crystal & symmetry & case & experiment & functional & remark & result \\
\hline
Hf$_{5}$Mo$_{2}$ & I4/mmm & - & - & DFT-PBEsol & - & mean density of states in a window of roughly ±0.2 eV centred on E$_{F}$ 1.158 states/eV per atom \\
Na$_{4}$GaCl$_{5}$ & C2/m & - & - & DFT-r2SCAN & - & hole effective mass m$_{h}$* harmonically averaged over directions 2.256 m_0 \\
ordered AlAs$_{0.75}$Sb$_{0.25}$ & R3m & uniaxial strain ε = +1% along [0001] & - & DFT-HSE06 & - & unit-cell edge length a 4.091 Å; unit cell dimension c 40.66 Å; crystallographic density D$_{x}$ 3.842 g/cm³; average nearest-neighbour interatomic distance 2.491 Å; minimum distance from As to its nearest neighbors 2.470 Å; maximum first-shell bond length around arsenic 2.494 Å \\
Nb10Pb7 & P-31m & -1.6% biaxial strain in the (0001) plane & - & DFT-PBEsol & - & mean density of states in a window of roughly ±0.4 eV centred on E$_{F}$ 0.678 states/eV per atom; E$_{strain}$ 6.110 meV per atom; average in-plane normal stress (+ tensile, − compressive) -2.792 GPa \\
tetrafluorobenzene (C$_{6}$H$_{2}$F$_{4}$) & P2$_{1}$/c & at 8 GPa & - & HSE06+D3(BJ) & - & computed bandgap energy 4.57 eV \\
silver hexachlororhenate (Ag$_{2}$ReCl$_{6}$) & Fm-3m & - & - & DFT-PBEsol & - & min. optical phonon freq. at Γ (imag. as negative) -133.8 1/cm \\
Ca8Bi3PO2 & Amm2 & - & - & DFT-HSE06 & - & volume 25.6 Å³/atom \\
Ag3Cu2NiIn2 & R3m & at 20 GPa & - & DFT-r2SCAN & - & unit-cell edge length a 4.298 Å; unit cell dimension c 21.15 Å; crystallographic density D$_{x}$ 10.88 g/cm³; average nearest-neighbour interatomic distance 2.528 Å; minimum distance from Ag to its nearest neighbors 2.588 Å; maximum first-shell bond length around silver 3.097 Å \\
Cs$_{2}$SnF$_{2}$Br$_{4}$ & C2/m & - & - & DFT-HSE06 & - & unit-cell edge length a 13.04 Å; cell parameter along the b axis 7.738 Å; unit cell dimension c 7.726 Å; crystallographic density D$_{x}$ 3.865 g/cm³; average nearest-neighbour interatomic distance 2.500 Å; ∠(a, c) of the conventional cell 125.1 degrees \\
InMnOSe & P4/nmm & - & - & DFT-r2SCAN & - & volume 21.1 Å³/atom \\
Ag$_{3}$PSe$_{4}$ & Pmn2$_{1}$ & ε$_{biax}$ = -0.8% in the (100) plane & - & PET-OMat-S+D3(BJ) (machine-learned potential) & - & volume 23.4 Å³/atom \\
EuSrTi$_{2}$O$_{6}$ & I-42m & - & - & DFT-HSE06 & - & total magnetic moment per atom 0.70 μ_B/atom \\
LiAuH$_{2}$S$_{2}$ & Pm & - & - & DFT-r2SCAN & - & average distance from the Li site to its 12 nearest neighbors 2.974 Å \\
Ga$_{5}$Te$_{6}$ & C2/m & - & - & r²SCAN-L & - & mean density of states in a window of roughly ±0.4 eV centred on E$_{F}$ 0.318 states/eV per atom \\
C$_{2}$H$_{6}$Br$_{2}$SSe & P2$_{1}$/c & at 1.5 GPa & C2H6Br2SSe (P21/c) at ambient pressure: volume 14.88 Å³/atom (100 K, diffraction) & r²SCAN+D3(BJ)-ATM & - & volume 13.7 Å³/atom \\
ordered ZrS$_{0.2}$Se$_{0.8}$Te & P3m1 & - & - & DFT-HSE06 & - & mean density of states in a window of roughly ±0.4 eV centred on E$_{F}$ 0.192 states/eV per atom \\
MnNiSn & P6$_{3}$/mmc & - & - & DFT (LDA) & - & volume 13.7 Å³/atom \\
Ba2Mg6Si2Ge & Amm2 & - & - & HSEsol & - & mean density of states in a window of roughly ±0.4 eV centred on E$_{F}$ 0.312 states/eV per atom \\
MnCdNi$_{2}$ & I4/mmm & - & - & DFT (LDA) & - & mean density of states in a window of roughly ±0.4 eV centred on E$_{F}$ 0.466 states/eV per atom; Hill shear modulus 66.43 GPa; Young's modulus E in the Hill approximation 177.1 GPa; highest Gamma-point phonon wavenumber of the calculated cell 262.8 1/cm; largest single-site spin moment (m$_{max}$) 3.344 μB; magnetocrystalline anisotropy energy (MAE, easy axis positive) 0.003 meV per atom \\
Li$_{5}$Si & P-62m & - & - & SCAN & - & mean density of states in a window of roughly ±0.2 eV centred on E$_{F}$ 0.286 states/eV per atom \\
TaRuNi$_{4}$ & F-43m & - & - & HISS & - & total magnetic moment per atom 0.69 μ_B/atom \\
C$_{4}$H$_{8}$CuN$_{2}$O$_{4}$ & P2$_{1}$/c & at 4 GPa & - & rVV10 & - & largest single-site spin moment (m$_{max}$) 0.605 μB \\
α-manganese sulfate & - & ε$_{biax}$ = -3.6% in the (001) plane & MnSO4 (Cmcm): ordered moment 4.8 μB (for Mn, at 4.2 K, by neutron diffraction, on a polycrystal) & optB86b-vdW & - & largest single-site spin moment (m$_{max}$) 4.530 μB \\
Y6Cu4AgAu & I4/mmm & - & - & rev-vdW-DF2 & - & mean density of states in a window of roughly ±0.4 eV centred on E$_{F}$ 0.726 states/eV per atom \\
PdGeO$_{3}$ & C2/m & - & - & rev-vdW-DF2 & - & volume 12.5 Å³/atom \\
W$_{2}$Pt$_{2}$AlCu & P2$_{1}$/m & ε$_{biax}$ = -3% in the (001) plane & - & DFT-r2SCAN & - & mean density of states in a window of roughly ±0.4 eV centred on E$_{F}$ 0.432 states/eV per atom; E$_{strain}$ 33.32 meV per atom; average in-plane normal stress (+ tensile, − compressive) -13.04 GPa \\
Pb2ScTaO6 & Pmm2 & - & - & HSEsol & - & computed E$_{g}$ (direct) 3.723 eV \\
zinc selenide (ZnSe) & R3m & - & ZnSe (F-43m): hole mass 0.6 m_e (density-of-states) & DFT-PBEsol & - & hole effective mass m$_{h}$* harmonically averaged over directions 0.254 m_0 \\
Al$_{6}$Si$_{5}$ & R-3c & at 5 GPa & - & DFT-HSE06 & - & change in cell volume -5.231 % \\
C8H8N2O2 & C2/c & at 3 GPa & - & HSE06+D3(BJ) & without LO-TO splitting & highest phonon wavenumber at q = 0 (without LO–TO splitting) 3266 1/cm \\
Ti$_{4}$MoIr$_{3}$ & I4/mmm & - & - & DFT-PBEsol & - & mean density of states in a window of roughly ±0.2 eV centred on E$_{F}$ 0.535 states/eV per atom; Hill shear modulus 83.58 GPa; Young's modulus E in the Hill approximation 224.4 GPa; second-order elastic constant C$_{11}$ 370.3 GPa; second-order elastic constant C$_{12}$ 163.2 GPa; second-order elastic constant C$_{13}$ 166.3 GPa \\
Rh$_{8}$AgAu & P2/m & - & - & DFT-PBEsol & - & Debye temperature derived from elastic moduli 408.1 K \\